Calculated properties

With PBE+D4, we obtain for BAlAsSb (P3m1) (remark: without LO-TO splitting) a highest zone-center phonon of 588 cm⁻¹.

Calculations on tetragonal Na4Cl3Br (P4/mmm, no. 123) with SevenNet-0 (machine-learned potential) (remark: without LO-TO splitting) yield a highest zone-center phonon of 200 cm⁻¹.

Calculations on a 2D slab of CuCa2O2Br2 (ε_biax = +1.6% in plane) with PET-OMAD-S (machine-learned potential) (remark: without LO-TO splitting) yield a highest zone-center phonon of 568 cm⁻¹.

Calculations on tetragonal scandium tantalate (P-4m2, no. 115) with DFT-r2SCAN (remark: without LO-TO splitting) yield a highest zone-center phonon of 692 cm⁻¹.

With MACE-MPA-0 (machine-learned potential), we obtain for cubic lead hafnium titanium oxide (Pb2HfTiO6) (Fm-3m, no. 225) (remark: without LO-TO splitting) a highest zone-center phonon of 787 cm⁻¹.

Calculations on cubic sodium selenoantimonate (I-43m, no. 217) with DFT (LDA) (remark: without LO-TO splitting) yield a highest zone-center phonon of 248 cm⁻¹.

With r2SCAN+rVV10, we obtain for half-Heusler BiNiY (F-43m, no. 216) (remark: without LO-TO splitting) a highest zone-center phonon of 185 cm⁻¹.

Calculations on tetragonal intermetallic MnFeCo3Pd3 (P4mm, no. 99) with PET-OMat-S (machine-learned potential) (remark: without LO-TO splitting) yield a highest zone-center phonon of 248 cm⁻¹.

With SevenNet-0 (machine-learned potential), we obtain for BaAg2Se2 (I4/mmm) (+2% biaxial strain in the (001) plane, other dimensions held) (remark: without LO-TO splitting) a highest zone-center phonon of 136 cm⁻¹.

With DFT (LDA), we obtain for In4Se3S (Pm-3m) (remark: without LO-TO splitting) a highest zone-center phonon of 163 cm⁻¹.

With SevenNet-0+D3(BJ) (machine-learned potential), we obtain for Ga4TeSeS2 (P3m1) (remark: without LO-TO splitting) a highest zone-center phonon of 291 cm⁻¹.

With SevenNet-0+D3(BJ) (machine-learned potential), we obtain for rock-salt gallium nitride (ε_biax = -3% in the (001) plane) (remark: without LO-TO splitting) a highest zone-center phonon of 357 cm⁻¹. As measured, unstrained GaN (F-43m) has a highest zone-centre phonon of 552 cm⁻¹.

Calculations on Cd2ZnTe3 (Imm2) (-0.75% uniaxial strain along [001]) with DFT-PBEsol (remark: without LO-TO splitting) yield a highest zone-center phonon of 177 cm⁻¹.

With PBE+D3(BJ), we obtain for rhombohedral indium aluminum oxide (InAlO3) (R3m, no. 160) (remark: without LO-TO splitting) a highest zone-center phonon of 644 cm⁻¹.

Calculations on tetragonal tin germanide (SnGe) (I-4m2, no. 119) with DFT (LDA) (remark: without LO-TO splitting) yield a highest zone-center phonon of 153 cm⁻¹.

Calculations on tetragonal Pb2ScSbO6 (P4/mmm, no. 123) with MACE-MPA-0 (machine-learned potential) (remark: without LO-TO splitting) yield a highest zone-center phonon of 735 cm⁻¹.

With PET-MAD-S 1.6 (machine-learned potential), we obtain for cubic SrTiO3 (Pm-3m) (at 12 GPa) (remark: without LO-TO splitting) a highest zone-center phonon of 592 cm⁻¹. Measurements on SrTiO3 (cubic perovskite, Pm-3m) at ambient pressure find a highest zone-centre phonon of 546 cm⁻¹ (earlier experimental reports).

Calculations on orthorhombic SnGeO4 (Cmmm, no. 65) (at p = 2.5 GPa) with rev-vdW-DF2 (remark: without LO-TO splitting) yield a highest zone-center phonon of 759 cm⁻¹.

With PET-OMAD-S (machine-learned potential), we obtain for trigonal intermetallic CaLa2Hf (P-3m1, no. 164) (remark: without LO-TO splitting) a highest zone-center phonon of 123 cm⁻¹.

Calculations on Be (P63/mmc) (-1.6% biaxial strain in the (0001) plane) with DFT-PBEsol (remark: without LO-TO splitting) yield a highest zone-center phonon of 716 cm⁻¹.

With PBE+D3(BJ), we obtain for γ-indium monoselenide (uniaxially strained by +1.5% along [11-20]) (remark: without LO-TO splitting) a highest zone-center phonon of 220 cm⁻¹. In experiments on unstrained InSe (gamma (layered), R3m), the highest zone-centre phonon is 227 cm⁻¹ (Raman).

Calculations on orthorhombic magnesium zinc oxide (MgZnO2) (Pmn2_1, no. 31) (ε_biax = -0.5% in the (001) plane) with DFT-PBEsol (remark: without LO-TO splitting) yield a highest zone-center phonon of 588 cm⁻¹.

With rigid-ion Morse (force field), we obtain for Mg2ZnO3 (P-3m1) (-2% uniaxial strain along [0001]) (remark: without LO-TO splitting) a highest zone-center phonon of 724 cm⁻¹.

Calculations on rutile hafnium oxide (P4_2/mnm, no. 136) with DFT-r2SCAN (remark: doubtful; without LO-TO splitting) yield a highest zone-center phonon of 801 cm⁻¹. In the lab, HfO2 (monoclinic, P21/c) shows a highest zone-centre phonon of 774 cm⁻¹ (highest Raman-active mode, Raman spectroscopy).